First-principles data

Calculations on C5H7N11O6 (space group P-1) (at 1 GPa) with rVV10 yield a unit-cell edge length a of 6.536 Å, a b lattice parameter of 7.129 Å, a lattice parameter c of 11.86 Å, a density ρ of 1.950 g/cc, a mean NN distance of 1.186 Å and a minimum distance from H to its nearest neighbors of 1.023 Å. Experiment gives C5H7N11O6 (P-1) a = 6.843, b = 7.191, c = 12.012 Å (single crystal, 150 K, single-crystal X-ray diffraction, on the paper's own axes).

Calculations on PbSiC2 (space group Pmm2) (at 1.5 GPa) with r2SCAN+rVV10 yield a unit-cell edge length a of 2.665 Å, a b lattice parameter of 3.119 Å, a lattice parameter c of 7.333 Å, a density ρ of 7.065 g/cc, a mean NN distance of 1.886 Å and a minimum distance from Pb to its nearest neighbors of 2.519 Å.

With DFT (r2SCAN), we obtain for H6 K2 Ni1 Pd1 (space group P-3m1) a unit-cell edge length a of 5.614 Å, a lattice parameter c of 4.976 Å, a density ρ of 3.048 g/cc and a mean NN distance of 1.870 Å.

With hybrid DFT (HSE06), we obtain for Al1 In1 Li2 S1 Se3 (space group P1) a unit-cell edge length a of 5.825 Å, a b lattice parameter of 5.882 Å, a lattice parameter c of 6.890 Å, a density ρ of 3.710 g/cc and a mean NN distance of 2.386 Å.

Calculations on C1 F1 N1 (space group Imm2) with r2SCAN+D3(BJ) yield a unit-cell edge length a of 4.147 Å, a lattice parameter c of 5.347 Å, a density ρ of 1.562 g/cc, a mean NN distance of 1.187 Å, a minimum distance from N to its nearest neighbors of 1.156 Å and a distance from nitrogen to the furthest atom in its first coordination sphere of 1.156 Å.

Calculations on Sc2Bi2Sb2Te9 (space group Cm) with r2SCAN+D3(BJ) yield a unit-cell edge length a of 21.07 Å, a b lattice parameter of 4.236 Å, a lattice parameter c of 14.43 Å, a density ρ of 6.393 g/cc, a mean NN distance of 2.942 Å and a ∠(a, c) of the conventional cell of 129.9 °.

Calculations on As1 C2 V4 Zn1 (space group P-6m2) with DFT (r2SCAN) yield a unit-cell edge length a of 3.012 Å, a lattice parameter c of 12.05 Å, a density ρ of 6.455 g/cc, a mean NN distance of 2.175 Å, a minimum distance from Zn to its nearest neighbors of 2.736 Å and a distance from zinc to the furthest atom in its first coordination sphere of 3.012 Å.

With DFT (r2SCAN), we obtain for Cu3 Nb2 (space group I4/mmm) a unit-cell edge length a of 3.127 Å, a lattice parameter c of 14.63 Å, a density ρ of 8.743 g/cc and a mean NN distance of 2.611 Å.

With r2SCAN+rVV10, we obtain for Pt1 S1 Se1 (space group P3m1) a unit-cell edge length a of 3.639 Å, a lattice parameter c of 20.97 Å, a density ρ of 8.456 g/cc, a mean NN distance of 2.449 Å, a minimum distance from Pt to its nearest neighbors of 2.410 Å and a distance from platinum to the furthest atom in its first coordination sphere of 2.500 Å.

With DFT (r2SCAN), we obtain for Nb2RuCo3 (space group R-3m) a unit-cell edge length a of 4.768 Å, a lattice parameter c of 12.03 Å, a density ρ of 9.749 g/cc and a mean NN distance of 2.530 Å.

Calculations on Hf3 Mo2 Se9 Te1 (space group P3m1) (under an applied pressure of 2 GPa) with r2SCAN+rVV10 yield a unit-cell edge length a of 3.594 Å, a lattice parameter c of 30.26 Å, a density ρ of 7.681 g/cc, a mean NN distance of 2.618 Å, a minimum distance from Te to its nearest neighbors of 2.755 Å and a distance from tellurium to the furthest atom in its first coordination sphere of 2.755 Å.

With hybrid DFT (HSE06), we obtain for Al7 As4 Sb3 (space group R3) a unit-cell edge length a of 11.01 Å, a lattice parameter c of 10.20 Å, a density ρ of 3.972 g/cc, a mean NN distance of 2.509 Å, a minimum distance from Sb to its nearest neighbors of 2.638 Å and a distance from antimony to the furthest atom in its first coordination sphere of 2.658 Å.

Calculations on Cu2 Ge4 La3 (space group C2/m) (under uniaxial strain of -1.2% in the [100] direction) with DFT (r2SCAN) yield a unit-cell edge length a of 11.22 Å, a b lattice parameter of 4.261 Å, a lattice parameter c of 8.490 Å, a density ρ of 6.913 g/cc, a mean NN distance of 2.639 Å and a minimum distance from La to its nearest neighbors of 3.138 Å.

Calculations on Ga1 Gd1 Hg1 (space group P63/mmc) (under uniaxial strain of -1% in the [1-100] direction) with DFT-PBEsol yield a unit-cell edge length a of 4.579 Å, a lattice parameter c of 7.173 Å, a density ρ of 10.84 g/cc, a mean NN distance of 2.822 Å, a minimum distance from Ga to its nearest neighbors of 2.641 Å and a distance from gallium to the furthest atom in its first coordination sphere of 2.657 Å.

With hybrid DFT (HSE06), we obtain for C4 Cu2 K1 Rb1 (space group P-4m2) (under an applied pressure of 6 GPa) a unit-cell edge length a of 4.872 Å, a lattice parameter c of 6.461 Å, a density ρ of 3.245 g/cc, a mean NN distance of 1.819 Å, a minimum distance from Rb to its nearest neighbors of 3.062 Å and a distance from rubidium to the furthest atom in its first coordination sphere of 3.062 Å.

With DFT (r2SCAN), we obtain for Ga1 Ge1 K1 O4 (space group I-4) (I-4 configuration, 100% heteroatomic pairs) a unit-cell edge length a of 5.499 Å, a lattice parameter c of 7.456 Å, a density ρ of 3.615 g/cc and a mean NN distance of 1.903 Å.